Relaxed structures from a DFT study of interstitial Cu in Sb2S3 (Pnma)

They can include metastable forms and reference structures, such as a clean host or a free molecule. Learned potentials proposed many of the starting structures, and made any amorphous part.

A periodic cell (CuS36Sb24, charge +1), relaxed in r2SCAN+rVV10:
61
Lattice="0 0 -11.2231 0 -11.4668 0 -11.522 0 0" pbc="T T T"
Sb -9.598 -6.958 -10.47
Sb -5.735 -6.952 -10.368
Sb -1.939 -6.956 -10.362
S -9.62 -1.461 -10.172
S -5.787 -1.469 -10.207
S -1.933 -1.463 -10.206
S -9.606 -9.245 -9.488
S -1.87 -9.25 -9.405
S -5.81 -9.243 -9.405
Sb -3.855 -2.576 -8.972
Sb -7.689 -2.558 -8.898
Sb -0.022 -2.552 -8.893
S -11.51 -6.282 -8.703
S -7.69 -6.282 -8.704
Cu -3.852 -10.114 -8.643
S -3.839 -6.254 -8.647
S -7.687 -0.513 -7.404
S -3.846 -0.522 -7.446
S -0.009 -0.511 -7.397
Sb -11.491 -8.285 -7.139
Sb -7.675 -8.286 -7.144
Sb -3.823 -8.166 -6.902
S -9.599 -3.405 -6.63
S -5.748 -3.389 -6.622
S -1.928 -3.388 -6.619
S -9.58 -7.152 -5.901
S -5.814 -7.093 -5.847
S -1.82 -7.095 -5.841
Sb -9.608 -1.135 -5.651
Sb -5.822 -1.138 -5.617
Sb -1.869 -1.148 -5.593
Sb -11.512 -4.513 -4.86
Sb -7.677 -4.506 -4.866
Sb -3.833 -4.483 -4.846
S -3.864 -9.895 -4.566
S -7.71 -9.996 -4.544
S -0.018 -9.992 -4.54
S -7.674 -2.224 -3.9
S -3.841 -2.236 -3.85
S -0.004 -2.224 -3.9
Sb -9.62 -8.899 -3.276
Sb -5.808 -8.86 -3.259
Sb -1.91 -8.856 -3.249
S -9.593 -5.156 -3.13
S -5.759 -5.174 -3.12
S -1.903 -5.172 -3.117
S -5.793 -11 -1.884
S -1.906 -10.998 -1.88
S -9.609 -10.966 -1.783
Sb -5.753 -3.192 -1.564
Sb -1.892 -3.19 -1.555
Sb -9.586 -3.196 -1.511
S -7.66 -8.067 -0.969
S -3.849 -8.106 -0.999
S -0.028 -8.072 -0.973
Sb -3.855 -10.457 -0.296
S -11.49 -4.331 -0.304
S -7.667 -4.328 -0.307
S -3.816 -4.299 -0.318
Sb -11.506 -10.345 -0.018
Sb -7.726 -10.346 -0.025

A periodic cell (CuS36Sb24, charge +3), relaxed in r2SCAN+rVV10 with forces of up to 0.11 eV/Å left:
61
Lattice="0 0 -11.2231 0 -11.4668 0 -11.522 0 0" pbc="T T T"
Sb -11.334 -10.272 -11.129
Sb -9.322 -6.98 -10.513
Sb -5.471 -7.052 -10.373
Sb -1.653 -6.893 -10.338
S -5.978 -1.573 -10.203
S -2.385 -1.202 -10.167
S -9.759 -1.513 -10.124
S -9.444 -9.294 -9.517
Cu -3.594 -10.844 -9.43
S -5.454 -9.401 -9.392
S -1.707 -9.165 -9.33
Sb -7.857 -2.657 -8.9
Sb -4.057 -2.634 -8.938
S -7.451 -6.429 -8.725
S -11.304 -6.253 -8.68
Sb -0.125 -2.474 -8.708
S -3.682 -6.245 -8.62
S -4.029 -0.512 -7.486
S -7.836 -0.566 -7.418
S -0.224 -0.41 -7.354
Sb -11.334 -8.294 -7.171
Sb -7.565 -8.39 -7.087
Sb -3.651 -8.283 -7.125
S -9.914 -3.348 -6.794
S -5.876 -3.446 -6.667
S -2.08 -3.427 -6.605
S -9.393 -7.19 -5.88
S -5.656 -7.227 -5.866
S -1.703 -7.19 -5.87
Sb -9.796 -1.109 -5.684
Sb -6.056 -1.208 -5.642
Sb -2.09 -1.2 -5.529
Sb -4.029 -4.527 -4.9
Sb -0.187 -4.533 -4.89
Sb -7.833 -4.568 -4.759
S -3.734 -9.951 -4.612
S -11.382 -10.05 -4.526
S -7.577 -10.085 -4.528
S -7.865 -2.216 -3.959
S -0.165 -2.24 -3.905
S -4.008 -2.302 -3.844
Sb -5.667 -8.793 -3.487
Sb -1.776 -8.818 -3.415
Sb -9.489 -8.953 -3.221
S -9.737 -5.152 -3.106
S -5.958 -5.207 -3.126
S -2.053 -5.214 -3.15
S -1.78 -11.004 -1.958
S -5.638 -11.012 -1.922
S -9.48 -10.997 -1.719
Sb -2.068 -3.215 -1.662
Sb -9.747 -3.194 -1.46
Sb -5.911 -3.197 -1.496
S -3.659 -7.985 -1.153
S -11.392 -8.052 -0.965
S -7.483 -8.097 -0.944
Sb -3.693 -10.309 -0.654
S -7.819 -4.367 -0.272
S -3.971 -4.32 -0.336
S -0.16 -4.277 -0.298
Sb -7.563 -10.383 -0.02

A periodic cell (CuS36Sb24, charge -1), relaxed in r2SCAN+rVV10 with forces of up to 0.14 eV/Å left:
61
Lattice="0 0 -11.2231 0 -11.4668 0 -11.522 0 0" pbc="T T T"
Sb -7.682 -10.265 -11.212
Sb -3.852 -10.21 -11.167
Sb -1.842 -6.905 -10.486
Sb -9.568 -6.896 -10.42
Sb -5.718 -6.829 -10.358
S -1.744 -1.334 -10.418
S -5.772 -1.444 -10.305
S -9.67 -1.398 -10.248
S -5.753 -9.172 -9.453
S -1.887 -9.168 -9.482
S -9.57 -9.146 -9.412
Sb -4.549 -3.712 -9.277
Cu -3.66 -1.291 -9.261
Sb -7.647 -2.58 -9.117
Sb -0.058 -2.488 -9.049
S -3.778 -6.33 -8.684
S -11.493 -6.227 -8.687
S -7.648 -6.236 -8.649
S -7.682 -0.525 -7.464
S -0.03 -0.5 -7.404
S -3.834 -0.316 -7.301
Sb -11.483 -8.257 -7.163
Sb -7.641 -8.296 -7.174
Sb -3.796 -8.401 -6.92
S -9.603 -3.435 -6.609
S -5.771 -3.388 -6.582
S -1.96 -3.401 -6.593
S -9.551 -7.172 -5.918
S -5.713 -7.159 -5.885
S -1.865 -7.13 -5.881
Sb -5.759 -1.065 -5.769
Sb -9.621 -1.154 -5.709
Sb -1.961 -1.118 -5.654
Sb -7.763 -4.524 -4.862
Sb -3.85 -4.473 -4.865
Sb -0.089 -4.488 -4.916
S -7.672 -9.985 -4.519
S -0.011 -9.969 -4.534
S -3.827 -9.882 -4.5
S -11.503 -2.245 -3.887
S -7.717 -2.288 -3.813
S -3.864 -2.226 -3.845
Sb -9.596 -8.901 -3.257
Sb -5.809 -8.845 -3.206
Sb -1.857 -8.806 -3.208
S -9.625 -5.187 -3.115
S -5.785 -5.185 -3.122
S -1.923 -5.134 -3.107
S -9.586 -10.932 -1.777
S -1.916 -10.876 -1.767
S -5.733 -10.901 -1.739
Sb -5.813 -3.115 -1.742
Sb -9.622 -3.146 -1.643
Sb -1.834 -3.076 -1.57
S -11.484 -7.989 -0.982
S -7.671 -7.999 -0.985
S -3.818 -7.96 -0.986
S -3.829 -4.323 -0.448
S 0.001 -4.292 -0.318
S -7.678 -4.209 -0.336
Sb -0.045 -10.332 -0.015

A periodic cell (CuS36Sb24, atomic moments summing to 0.5 μB), relaxed in r2SCAN+rVV10:
61
Lattice="0 0 -11.2231 0 -11.4668 0 -11.522 0 0" pbc="T T T"
Sb -0.037 -10.288 -11.222
Sb -3.854 -10.238 -11.216
Sb -1.853 -6.904 -10.465
Sb -9.568 -6.878 -10.437
Sb -5.738 -6.909 -10.434
S -1.749 -1.358 -10.396
S -5.771 -1.529 -10.238
S -9.647 -1.396 -10.19
S -5.743 -9.18 -9.46
S -1.887 -9.174 -9.483
S -9.576 -9.135 -9.437
Sb -4.388 -3.596 -9.288
Cu -3.655 -1.076 -9.309
Sb -0.065 -2.49 -8.991
Sb -7.747 -2.501 -8.94
S -3.787 -6.334 -8.696
S -11.499 -6.218 -8.693
S -7.646 -6.221 -8.685
S -7.707 -0.477 -7.414
S -0.031 -0.491 -7.386
S -3.844 -0.31 -7.262
Sb -7.645 -8.257 -7.183
Sb -11.482 -8.247 -7.178
Sb -3.796 -8.369 -6.961
S -9.608 -3.412 -6.6
S -5.776 -3.38 -6.619
S -1.953 -3.392 -6.604
S -9.556 -7.159 -5.923
S -5.717 -7.148 -5.888
S -1.865 -7.135 -5.883
Sb -9.656 -1.139 -5.666
Sb -5.756 -1.093 -5.699
Sb -1.98 -1.11 -5.652
Sb -7.737 -4.541 -4.864
Sb -3.838 -4.49 -4.898
Sb -0.063 -4.506 -4.902
S -7.671 -10.005 -4.546
S -0.008 -9.986 -4.534
S -3.833 -9.903 -4.511
S -3.868 -2.24 -3.873
S -11.515 -2.272 -3.843
S -7.694 -2.303 -3.809
Sb -9.596 -8.922 -3.278
Sb -5.8 -8.869 -3.243
Sb -1.87 -8.826 -3.223
S -9.616 -5.199 -3.126
S -5.768 -5.196 -3.136
S -1.935 -5.151 -3.125
S -9.578 -10.94 -1.772
S -1.922 -10.887 -1.76
S -5.738 -10.923 -1.746
Sb -5.846 -3.142 -1.739
Sb -9.595 -3.174 -1.635
Sb -1.828 -3.1 -1.62
S -11.486 -7.992 -1.001
S -7.671 -8.005 -0.978
S -3.827 -7.979 -1
S -3.823 -4.342 -0.435
S -11.514 -4.277 -0.337
S -7.673 -4.245 -0.34
Sb -7.705 -10.277 -0.001

A periodic cell (CuS36Sb24, charge +2, atomic moments summing to 0.8 μB), relaxed in r2SCAN+rVV10 with forces of up to 0.17 eV/Å left:
61
Lattice="0 0 -11.2231 0 -11.4668 0 -11.522 0 0" pbc="T T T"
Sb -11.36 -10.298 -11.213
Sb -9.389 -6.966 -10.525
Sb -5.523 -7.055 -10.397
Sb -1.723 -6.926 -10.385
S -5.931 -1.543 -10.18
S -9.745 -1.469 -10.146
S -2.198 -1.293 -10.082
S -9.488 -9.28 -9.552
S -5.506 -9.353 -9.394
Cu -3.404 -10.769 -9.265
S -1.698 -9.189 -9.333
Sb -7.848 -2.607 -8.881
Sb -4.037 -2.647 -8.902
S -7.52 -6.377 -8.755
Sb -0.162 -2.466 -8.808
S -11.367 -6.266 -8.719
S -3.702 -6.254 -8.654
S -7.827 -0.546 -7.389
S -3.994 -0.548 -7.44
S -0.156 -0.454 -7.345
Sb -11.372 -8.284 -7.168
Sb -7.582 -8.343 -7.132
Sb -3.695 -8.257 -7.108
S -9.789 -3.399 -6.671
S -5.867 -3.43 -6.639
S -2.043 -3.421 -6.609
S -9.431 -7.151 -5.909
S -5.683 -7.188 -5.896
S -1.734 -7.171 -5.881
Sb -6.038 -1.195 -5.596
Sb -9.774 -1.144 -5.644
Sb -2.068 -1.191 -5.546
Sb -4.001 -4.536 -4.869
Sb -0.14 -4.532 -4.894
Sb -7.834 -4.551 -4.805
S -11.408 -10.021 -4.561
S -7.631 -10.04 -4.585
S -3.782 -9.958 -4.625
S -0.142 -2.261 -3.88
S -7.812 -2.237 -3.897
S -3.972 -2.294 -3.846
Sb -1.823 -8.866 -3.371
Sb -5.705 -8.832 -3.439
Sb -9.523 -8.916 -3.283
S -9.711 -5.162 -3.106
S -5.905 -5.202 -3.117
S -2.028 -5.214 -3.133
S -5.728 -11.017 -1.978
S -1.815 -11.032 -1.979
S -9.5 -10.974 -1.768
Sb -2.03 -3.223 -1.641
Sb -9.713 -3.195 -1.484
Sb -5.872 -3.213 -1.51
S -3.707 -8.073 -1.139
S -11.444 -8.063 -1.013
S -7.519 -8.084 -0.967
Sb -3.768 -10.417 -0.588
S -7.791 -4.35 -0.278
S -3.924 -4.31 -0.307
S -0.119 -4.28 -0.288
Sb -7.599 -10.366 -0.04

A periodic cell (CuS36Sb24, charge -3), relaxed in r2SCAN+rVV10 with forces of up to 0.14 eV/Å left:
61
Lattice="0 0 -11.2231 0 -11.4668 0 -11.522 0 0" pbc="T T T"
Sb -5.815 -6.879 -10.408
Sb -1.844 -6.793 -10.442
S -5.825 -1.269 -10.39
S -1.783 -1.291 -10.406
Sb -9.668 -6.859 -10.334
S -9.655 -1.367 -10.294
S -9.585 -9.184 -9.554
S -5.794 -9.193 -9.575
S -1.975 -9.113 -9.646
Sb -7.314 -2.952 -9.358
Cu -3.777 -1.188 -9.381
Sb -4.395 -3.753 -9.209
Sb -0.003 -2.481 -9.175
S -0.03 -6.298 -8.723
S -7.717 -6.215 -8.685
S -3.911 -6.242 -8.744
S -7.66 -0.621 -7.374
S -11.513 -0.512 -7.415
S -3.845 -0.404 -7.307
Sb -7.682 -8.197 -6.868
Sb -3.263 -9.071 -6.812
Sb -0.32 -8.648 -6.757
S -9.632 -3.49 -6.55
S -5.71 -3.459 -6.481
S -1.914 -3.442 -6.544
S -9.578 -7.083 -5.776
S -1.902 -7.031 -5.82
S -5.93 -7.017 -5.707
Sb -9.532 -1.18 -5.747
Sb -5.87 -1.129 -5.666
Sb -1.911 -1.117 -5.734
Sb -11.48 -4.514 -4.854
Sb -7.643 -4.672 -4.847
Sb -3.764 -4.515 -4.83
S -7.731 -9.933 -4.548
S -3.803 -9.942 -4.479
S -0.07 -9.932 -4.517
S -7.675 -2.266 -3.831
S -3.813 -2.267 -3.787
S -11.502 -2.278 -3.749
Sb -5.859 -8.725 -3.286
Sb -9.601 -8.76 -3.243
Sb -1.923 -8.712 -3.092
S -5.761 -5.131 -3.068
S -9.572 -5.144 -3.02
S -1.909 -5.142 -3.002
S -9.653 -10.883 -1.868
S -5.763 -10.863 -1.876
S -1.915 -10.853 -1.82
Sb -5.756 -2.965 -1.8
Sb -9.629 -3.01 -1.659
Sb -1.849 -3.023 -1.628
S -7.703 -7.983 -1.141
S -0.015 -7.957 -1.076
S -3.876 -7.939 -1.125
S -3.89 -4.265 -0.431
S -7.608 -4.19 -0.381
S -11.489 -4.179 -0.332
Sb -7.661 -10.236 -0.053
Sb -3.859 -10.186 -0.068
Sb -11.477 -10.291 -0.037

A periodic cell (CuS36Sb24, charge -2, atomic moments summing to 0.5 μB), relaxed in r2SCAN+rVV10 with forces of up to 0.13 eV/Å left:
61
Lattice="0 0 -11.2231 0 -11.4668 0 -11.522 0 0" pbc="T T T"
Sb -7.646 -10.269 -11.218
Sb -1.912 -6.855 -10.466
Sb -9.605 -6.899 -10.365
Sb -5.788 -6.896 -10.428
S -5.817 -1.311 -10.392
S -1.779 -1.306 -10.405
S -9.667 -1.39 -10.29
S -9.629 -9.182 -9.482
S -5.785 -9.198 -9.52
S -1.931 -9.129 -9.543
Sb -7.362 -2.932 -9.354
Cu -3.77 -1.225 -9.368
Sb -4.425 -3.76 -9.214
Sb -0.019 -2.471 -9.132
S -7.697 -6.258 -8.675
S -3.885 -6.276 -8.745
S -0.012 -6.224 -8.684
S -7.666 -0.599 -7.412
S -0.007 -0.488 -7.418
S -3.862 -0.386 -7.324
Sb -7.651 -8.269 -6.977
Sb -0.011 -8.236 -7.049
Sb -3.489 -8.86 -6.751
S -9.628 -3.458 -6.557
S -1.933 -3.409 -6.552
S -5.725 -3.443 -6.5
S -9.596 -7.1 -5.87
S -1.878 -7.073 -5.878
S -5.872 -7.132 -5.771
Sb -9.54 -1.144 -5.766
Sb -5.829 -1.093 -5.737
Sb -1.919 -1.095 -5.715
Sb -11.491 -4.474 -4.855
Sb -7.675 -4.562 -4.831
Sb -3.773 -4.498 -4.847
S -7.718 -9.959 -4.534
S -3.851 -9.913 -4.476
S -0.039 -9.895 -4.541
S -11.515 -2.256 -3.765
S -7.69 -2.263 -3.818
S -3.823 -2.264 -3.781
Sb -5.885 -8.726 -3.305
Sb -9.637 -8.864 -3.195
Sb -1.83 -8.759 -3.12
S -5.778 -5.141 -3.09
S -9.587 -5.157 -3.048
S -1.907 -5.162 -3.037
S -9.627 -10.935 -1.808
S -1.939 -10.876 -1.802
S -5.766 -10.836 -1.809
Sb -5.749 -2.999 -1.801
Sb -9.645 -3.051 -1.625
Sb -1.841 -3.068 -1.623
S -0.011 -8.009 -1.078
S -7.727 -7.99 -1.019
S -3.845 -7.926 -1.022
S -3.885 -4.3 -0.435
S -7.629 -4.215 -0.373
S -11.499 -4.235 -0.319
Sb 0.001 -10.34 -0.013
Sb -3.861 -10.197 -0.023

A periodic cell (CuS36Sb24, charge +2, atomic moments summing to 0.8 μB), relaxed in r2SCAN+rVV10:
61
Lattice="0 0 -11.2231 0 -11.4668 0 -11.522 0 0" pbc="T T T"
Sb -9.604 -6.935 -10.504
Sb -5.797 -6.92 -10.411
Sb -1.888 -6.898 -10.384
S -5.741 -1.451 -10.165
S -1.925 -1.465 -10.156
S -9.594 -1.424 -10.202
S -9.631 -9.181 -9.49
S -5.769 -9.188 -9.471
S -1.954 -9.18 -9.479
Sb -11.498 -2.583 -9
Sb -7.671 -2.577 -8.999
Sb -3.83 -2.551 -8.828
S -7.706 -6.249 -8.715
S -3.857 -6.24 -8.692
S -0.013 -6.245 -8.706
S -11.457 -0.597 -7.378
S -7.681 -0.591 -7.385
S -3.819 -0.539 -7.354
Sb -7.68 -8.277 -7.185
Sb -3.85 -8.28 -7.185
Sb -0.008 -8.272 -7.168
S -5.736 -3.466 -6.606
S -1.895 -3.466 -6.624
S -9.55 -3.544 -6.541
S -9.598 -7.161 -5.922
S -5.763 -7.187 -5.913
S -1.922 -7.186 -5.91
Sb -9.563 -1.172 -5.682
Sb -5.731 -1.18 -5.608
Sb -1.873 -1.191 -5.609
Sb -3.818 -4.505 -4.97
Sb -11.427 -4.58 -4.872
Sb -7.723 -4.555 -4.866
S -7.744 -10.06 -4.593
S -3.887 -10.062 -4.591
S -0.023 -10.057 -4.587
S -3.815 -2.284 -3.885
S -7.621 -2.331 -3.816
S -0.003 -2.338 -3.843
Sb -9.636 -8.957 -3.293
Sb -5.809 -8.975 -3.336
Sb -1.947 -8.982 -3.328
S -9.573 -5.204 -3.098
S -5.667 -5.224 -3.02
S -1.914 -5.213 -3.039
Cu -3.781 -5.893 -1.918
S -9.634 -10.966 -1.765
S -5.803 -10.983 -1.781
S -1.956 -10.979 -1.775
Sb -9.561 -3.133 -1.597
Sb -5.787 -3.088 -1.61
Sb -1.821 -3.093 -1.609
S -3.902 -8.031 -1.075
S -7.705 -8.027 -1.007
S -0.042 -8.028 -1.014
S -3.798 -4.262 -0.343
S -11.475 -4.247 -0.324
S -7.649 -4.245 -0.333
Sb -3.904 -10.337 -0.064
Sb -7.747 -10.291 -0.016
Sb -0.046 -10.281 -0.006

A periodic cell (CuS36Sb24, charge +1), relaxed in r2SCAN+rVV10:
61
Lattice="0 0 -11.2231 0 -11.4668 0 -11.522 0 0" pbc="T T T"
Sb -9.592 -6.915 -10.477
Sb -5.755 -6.918 -10.476
Sb -1.911 -6.882 -10.438
S -9.611 -1.471 -10.156
S -5.791 -1.478 -10.159
S -1.954 -1.46 -10.167
S -9.605 -9.178 -9.489
S -5.756 -9.179 -9.483
S -1.909 -9.206 -9.458
Sb -11.492 -2.6 -8.887
Sb -7.698 -2.573 -8.875
Sb -3.906 -2.616 -8.896
S -11.519 -6.233 -8.713
S -7.681 -6.242 -8.724
S -3.831 -6.243 -8.714
Cu -1.947 -11.304 -8.524
S -7.688 -0.527 -7.368
S -3.822 -0.54 -7.412
S -0.044 -0.524 -7.419
Sb -7.664 -8.257 -7.204
Sb -3.831 -8.252 -7.169
Sb -11.499 -8.248 -7.175
S -1.917 -3.451 -6.587
S -9.632 -3.398 -6.636
S -5.738 -3.402 -6.627
S -9.571 -7.154 -5.917
S -5.75 -7.154 -5.918
S -1.901 -7.155 -5.914
Sb -9.56 -1.161 -5.587
Sb -5.823 -1.158 -5.59
Sb -1.934 -1.211 -5.531
Sb -11.511 -4.555 -4.88
Sb -3.833 -4.551 -4.882
Sb -7.672 -4.567 -4.814
S -7.7 -10.031 -4.573
S -3.86 -10.019 -4.583
S -0.022 -10.012 -4.582
S -3.841 -2.286 -3.866
S 0 -2.286 -3.864
S -7.69 -2.238 -3.909
Sb -9.623 -8.922 -3.312
Sb -5.775 -8.928 -3.315
Sb -1.938 -8.92 -3.305
S -9.57 -5.168 -3.103
S -5.776 -5.167 -3.106
S -1.91 -5.208 -3.128
S -9.598 -10.955 -1.791
S -5.772 -10.957 -1.791
S -1.929 -10.962 -1.807
Sb -1.9 -3.189 -1.643
Sb -9.58 -3.176 -1.514
Sb -5.748 -3.178 -1.511
S -7.681 -8.023 -1.007
S -3.834 -8.012 -1.012
S -0.006 -8.019 -1.028
S -11.513 -4.283 -0.319
S -7.659 -4.31 -0.288
S -3.806 -4.284 -0.317
Sb -11.511 -10.293 -0.089
Sb -3.875 -10.293 -0.083
Sb -7.691 -10.277 -0.005

A periodic cell (CuS36Sb24, charge +1), relaxed in r2SCAN+rVV10:
61
Lattice="0 0 -11.2231 0 -11.4668 0 -11.522 0 0" pbc="T T T"
Sb -7.725 -10.255 -11.179
Sb -9.62 -6.897 -10.48
Sb -5.794 -6.918 -10.472
Sb -1.959 -6.884 -10.442
S -5.793 -1.495 -10.171
S -1.951 -1.51 -10.18
S -9.629 -1.448 -10.172
S -9.596 -9.187 -9.513
S -5.776 -9.181 -9.49
S -1.738 -9.093 -9.279
Cu -2.626 -11.084 -9.12
Sb -3.933 -2.663 -8.878
Sb -11.518 -2.573 -8.878
Sb -7.715 -2.564 -8.907
S -11.488 -6.211 -8.708
S -7.685 -6.24 -8.724
S -3.863 -6.235 -8.71
S -3.83 -0.557 -7.45
S -7.72 -0.527 -7.387
S -0.045 -0.528 -7.4
Sb -3.809 -8.251 -7.174
Sb -11.472 -8.222 -7.162
Sb -7.665 -8.241 -7.18
S -5.744 -3.406 -6.658
S -9.623 -3.421 -6.617
S -1.929 -3.449 -6.616
S -5.742 -7.165 -5.904
S -1.889 -7.152 -5.913
S -9.518 -7.113 -5.869
Sb -9.654 -1.144 -5.651
Sb -5.897 -1.183 -5.587
Sb -1.955 -1.194 -5.603
Sb -3.849 -4.555 -4.862
Sb -11.514 -4.544 -4.896
Sb -7.702 -4.564 -4.827
S -7.701 -10.038 -4.552
S -3.863 -10.013 -4.611
S -0.016 -10.012 -4.566
S -3.859 -2.294 -3.867
S -0.021 -2.278 -3.89
S -7.68 -2.24 -3.912
Sb -5.779 -8.906 -3.369
Sb -9.628 -8.906 -3.295
Sb -1.944 -8.926 -3.319
S -9.578 -5.157 -3.117
S -5.775 -5.202 -3.107
S -1.914 -5.22 -3.137
S -5.781 -10.968 -1.834
S -1.953 -10.978 -1.821
S -9.62 -10.945 -1.77
Sb -1.915 -3.207 -1.652
Sb -5.75 -3.2 -1.556
Sb -9.594 -3.166 -1.522
S -7.681 -8.027 -1.014
S -3.804 -8.027 -0.972
S -0.023 -8.014 -1.025
S -11.506 -4.294 -0.334
S -7.676 -4.305 -0.3
S -3.809 -4.305 -0.331
Sb -3.948 -10.349 -0.199
Sb -11.503 -10.288 -0.08

A periodic cell (CuS36Sb24, atomic moments summing to 0.5 μB), relaxed in r2SCAN+rVV10:
61
Lattice="0 0 -11.2231 0 -11.4668 0 -11.522 0 0" pbc="T T T"
Sb -5.829 -6.871 -10.562
Sb -1.92 -6.877 -10.577
Sb -9.541 -6.865 -10.54
S -5.895 -1.338 -10.279
S -1.92 -1.318 -10.299
S -9.593 -1.373 -10.205
S -1.923 -9.138 -9.555
S -9.644 -9.087 -9.465
S -5.728 -9.104 -9.484
Sb -3.675 -2.746 -9.252
Sb -0.139 -2.702 -9.216
Sb -7.689 -2.562 -9.098
S -7.675 -6.222 -8.748
S -3.725 -6.183 -8.702
S -0.125 -6.157 -8.698
Cu -1.95 -4.648 -8.268
S -3.78 -0.671 -7.426
S -0.065 -0.658 -7.419
S -7.672 -0.592 -7.382
Sb -7.666 -8.276 -7.257
Sb -3.795 -8.238 -7.181
Sb -0.007 -8.227 -7.196
S -9.63 -3.559 -6.562
S -5.708 -3.568 -6.545
S -1.907 -3.595 -6.296
S -9.581 -7.167 -5.964
S -5.739 -7.162 -5.966
S -1.905 -7.162 -5.856
Sb -1.931 -1.154 -5.757
Sb -9.622 -1.252 -5.72
Sb -5.735 -1.248 -5.731
Sb -7.664 -4.571 -4.854
Sb -11.456 -4.638 -4.724
Sb -3.877 -4.631 -4.719
S -7.7 -10.036 -4.629
S -3.878 -10.013 -4.57
S -0.011 -10.015 -4.583
S -7.679 -2.303 -3.888
S -11.482 -2.361 -3.75
S -3.857 -2.361 -3.737
Sb -9.603 -8.927 -3.368
Sb -5.801 -8.901 -3.375
Sb -1.937 -8.907 -3.318
S -1.896 -5.256 -2.967
S -9.534 -5.23 -2.987
S -5.804 -5.219 -2.986
S -9.565 -10.91 -1.779
S -5.809 -10.882 -1.778
S -1.92 -10.916 -1.782
Sb -1.901 -3.085 -1.765
Sb -9.548 -3.124 -1.622
Sb -5.8 -3.1 -1.617
S -11.497 -7.987 -1.061
S -3.863 -7.985 -1.062
S -7.68 -7.934 -0.954
S -7.668 -4.262 -0.251
S -11.492 -4.179 -0.313
S -3.829 -4.171 -0.33
Sb -7.668 -10.315 -0.016
Sb -3.841 -10.231 -0.026
Sb -0.003 -10.236 -0.038

A periodic cell (CuS36Sb24, atomic moments summing to 0.5 μB), relaxed in r2SCAN+rVV10:
61
Lattice="0 0 -11.2231 0 -11.4668 0 -11.522 0 0" pbc="T T T"
Sb -7.694 -10.187 -11.218
Sb -5.737 -6.818 -10.474
Sb -9.547 -6.806 -10.447
Sb -1.872 -6.761 -10.258
S -9.662 -1.389 -10.174
S -5.821 -1.378 -10.187
S -1.98 -1.429 -10.154
S -9.626 -9.08 -9.492
S -5.732 -9.087 -9.506
S -1.923 -9.084 -9.463
Sb -7.737 -2.497 -8.963
Sb -3.91 -2.526 -8.928
Sb -0.044 -2.548 -8.911
S -7.662 -6.178 -8.71
S -11.505 -6.166 -8.61
S -3.838 -6.168 -8.626
S -7.72 -0.522 -7.378
S -3.904 -0.529 -7.374
S -0.038 -0.54 -7.378
Sb -11.438 -8.307 -7.229
Sb -3.865 -8.286 -7.234
Sb -7.645 -8.229 -7.208
S -9.64 -3.486 -6.611
S -5.805 -3.473 -6.589
S -1.958 -3.443 -6.639
S -9.57 -7.125 -5.952
S -1.907 -7.274 -5.934
S -5.762 -7.117 -5.941
Sb -9.667 -1.182 -5.636
Sb -5.821 -1.176 -5.63
Sb -1.981 -1.19 -5.639
Sb -3.944 -4.557 -4.884
Sb -0.004 -4.561 -4.879
Sb -7.737 -4.546 -4.852
S -11.204 -10.097 -4.76
S -4.131 -10.037 -4.667
S -7.685 -9.989 -4.598
S -3.864 -2.303 -3.875
S -0.053 -2.297 -3.887
Sb -1.94 -9.134 -3.795
S -7.721 -2.293 -3.837
Sb -9.571 -8.867 -3.405
Sb -5.843 -8.832 -3.347
S -9.648 -5.178 -3.09
S -5.784 -5.177 -3.093
S -1.948 -5.184 -3.066
Cu -1.916 -7.203 -2.11
S -1.921 -10.951 -1.852
S -9.591 -10.854 -1.776
S -5.803 -10.843 -1.771
Sb -9.631 -3.136 -1.602
Sb -5.778 -3.133 -1.606
Sb -1.939 -3.132 -1.508
S -3.849 -7.904 -1.072
S -0.008 -7.89 -1.039
S -7.684 -7.898 -0.947
S -7.699 -4.233 -0.337
S -3.862 -4.244 -0.295
S -0.009 -4.244 -0.292
Sb -0.045 -10.207 -0.156
Sb -3.802 -10.206 -0.145

A periodic cell (CuS36Sb24, charge -1), relaxed in r2SCAN+rVV10:
61
Lattice="0 0 -11.2231 0 -11.4668 0 -11.522 0 0" pbc="T T T"
Sb -5.756 -6.952 -10.555
Sb -9.588 -6.912 -10.538
Sb -1.932 -6.874 -10.525
S -9.622 -1.495 -10.217
S -1.905 -1.443 -10.207
S -5.798 -1.4 -10.068
S -9.591 -9.187 -9.566
S -5.751 -9.209 -9.536
S -1.887 -9.203 -9.532
Sb -3.753 -2.643 -8.901
Sb -0.014 -2.569 -8.915
S -11.484 -6.251 -8.753
S -7.667 -6.284 -8.776
S -3.825 -6.318 -8.761
Sb -7.747 -2.605 -8.789
S -3.819 -0.561 -7.441
S -11.509 -0.535 -7.425
S -7.725 -0.536 -7.413
Sb -3.755 -8.382 -7.31
Sb -11.476 -8.283 -7.267
Sb -7.68 -8.336 -7.296
S -5.75 -3.472 -6.741
S -1.875 -3.459 -6.686
S -9.619 -3.446 -6.685
S -5.719 -7.3 -6.028
S -9.556 -7.202 -5.987
S -1.884 -7.222 -6
Sb -5.743 -1.252 -5.662
Sb -9.647 -1.19 -5.681
Sb -1.98 -1.232 -5.636
Sb -3.813 -4.623 -4.874
Sb -11.472 -4.558 -4.812
Sb -7.626 -4.647 -4.797
S -3.84 -10.059 -4.64
S -7.694 -10.039 -4.628
S -0.008 -10.033 -4.61
S -7.619 -2.329 -3.981
S -3.865 -2.317 -3.982
S -0.001 -2.287 -3.899
Sb -5.767 -8.834 -3.534
Sb -9.615 -8.906 -3.358
Sb -1.925 -8.939 -3.364
S -5.697 -5.395 -3.25
S -9.536 -5.177 -3.097
S -1.936 -5.213 -3.115
S -9.583 -10.95 -1.861
S -1.912 -10.959 -1.832
S -5.7 -10.866 -1.839
Sb -1.934 -3.222 -1.467
Cu -5.36 -4.334 -1.374
Sb -9.529 -3.102 -1.428
Sb -6.496 -2.075 -1.207
S -11.502 -8.039 -1.101
S -7.658 -8.018 -1.087
S -3.809 -8.016 -1.039
S -7.68 -4.294 -0.261
S -0.002 -4.327 -0.324
Sb -11.5 -10.292 -0.093
Sb -7.66 -10.33 -0.141
S -3.594 -4.382 -0.071
Sb -3.777 -10.284 -0.041
